Simulation summary

- tetragonal PbWO$_{4}$(001) surface, 11.9-Å-thick slab: PBE calculated smallest direct gap 3.269 eV; vs experimental value: bulk PbWO4 (I41/a): optical gap = 4.2 eV (room-temperature reflectance maximum)
- ZnSnSb2 in I-42d: HSEsol calculated smallest direct gap 0.426 eV; vs experimental value: band gap = 0.4 eV
- Cl2 Mg1 in Pmma, 2D sheet, 1L nanosheet: r2SCAN+D3(BJ) calculated smallest direct gap 5.491 eV; vs experimental value: bulk Cl2 Mg1 (R-3m): band gap = 7.5 eV (estimated from Cl K X-ray emission and absorption spectra)
- Y2ScInN4 in I4/mmm, (100) surface, 11.9 Å film: PBE0 calculated smallest direct gap 1.921 eV
- WMoS2Se2 in Pm, sheet, 2 layers: HSE06@PBE calculated smallest direct gap 1.630 eV; vs experimental value: WMoS2Se2 (alloy, P63/mmc): optical gap = 1.74 eV (nanostructure, UV-Vis absorbance)
- ordered Mg$_{0.5}$Zn$_{0.5}$S$_{0.5}$Se$_{0.5}$(11-20) surface in P3m1, 6.0-Å-thick slab: PBE0@PBE calculated smallest direct gap 4.490 eV
- ordered Ga$_{0.5}$Al$_{0.5}$Sb(11-20) surface in R3m, 4.4-Å-thick slab: HSE06@PBE calculated smallest direct gap 1.918 eV
- β-Si$_{3}$N$_{4}$(0001) surface in P6$_{3}$/m, 5.8-Å-thick slab: RPBE calculated smallest direct gap 2.319 eV; vs experimental value: bulk Si3N4 (cubic spinel, Fd-3m): band gap = 4.8 eV (powder, soft X-ray absorption and emission spectroscopy)